* GaS in R3m, No. 160: HSE06+D3 atomic volume 20.8 Å³ per atom [experimental value: GaS (P63/mmc): volume = 21.57 Å³/atom (diffraction)]
* CsTl₄Al₅Ge₅O₂₀ in P4̄, No. 81: DFT-HSE06 atomic volume 18.9 Å³ per atom
* K2ZnSnTe4 in I-42m: r2SCAN+rVV10 atomic volume 32.6 Å³ per atom
* Cs₂YBiTe in Pbcm, No. 57: DFT-r2SCAN atomic volume 52.0 Å³ per atom
* Cu2Pd3O5 in Cccm: r2SCAN+U atomic volume 11.8 Å³ per atom
* CsKPdP2 in Cmcm: r2SCAN+rVV10 atomic volume 27.6 Å³ per atom
* Ba4BiGaSb2O12 in P4/m: r2SCAN+rVV10 atomic volume 14.4 Å³ per atom
* wurtzite MnN: DFT-r2SCAN atomic volume 11.0 Å³ per atom